First-principles data

Formula	Space group	System	Functional	Remark	Result	measured
VSeTe	-	sheet	PBE	-	net magnetic moment 0.29 μB per atom	-
MnTe	#194	pressurized to 6 GPa	PBEsol	-	change in volume -13.49 %	-
MnPtGe	#194	magnetic ordering: ferromagnetic	LDA	-	net magnetic moment 1.17 μB per atom	MnPtGe (P-62c): saturation moment per atom 1.1 μB (powder, 1.8 K, SQUID magnetometry)
InBP2	#156	-	r²SCAN	doubtful: it includes the strain energy of another functional's geometry	formation energy 0.04 eV per atom	-
SrTaP2Cl	#46	-	PBEsol	-	longest distance from Sr to its first shell of neighbours 3.663 Å	-
Fe3CoB4	Pm	-1.5% uniaxial strain along [010]	PBE	-	net magnetic moment 0.44 μB per atom	-
HfTiBN	#160	(0001) in-plane biaxial strain of -0.5%	PET-MAD-S 1.6 (machine-learned potential)	-	energy relative to the unstrained cell 0.769 meV/atom; mean in-plane stress, positive in tension -2.194 GPa	-
SrSnMoO6	P312	on the lattice of CaSnMoO6	PBEsol	-	lowest optical phonon at the zone centre (negative if imaginary) 51.92 cm⁻¹; mean electronic relative permittivity 4.792; long-wavelength refractive index (mean over directions) 2.189; birefringence (extraordinary less ordinary index) -0.339	-
W5GeSi9	#44	[010] axis strained uniaxially by -3.6%	PBE	-	density of states within about 0.4 eV of the Fermi level 0.166 states/eV per atom	-
GaAl3Sb2As2	Pm	+2% uniaxial strain along [010]	PBEsol	without LO-TO splitting	highest zone-center phonon frequency 348 cm⁻¹	-
hexagonal diamond Si	P63/mmc	-	GFN1-xTB (tight binding)	-	lowest optical phonon at the zone centre (negative if imaginary) 90.33 cm⁻¹	-
B1 AlN	-	-	LDA	-	computed smallest direct gap 5.743 eV	AlN (F-43m): smallest direct gap 5.93 eV (film, spectroscopic ellipsometry)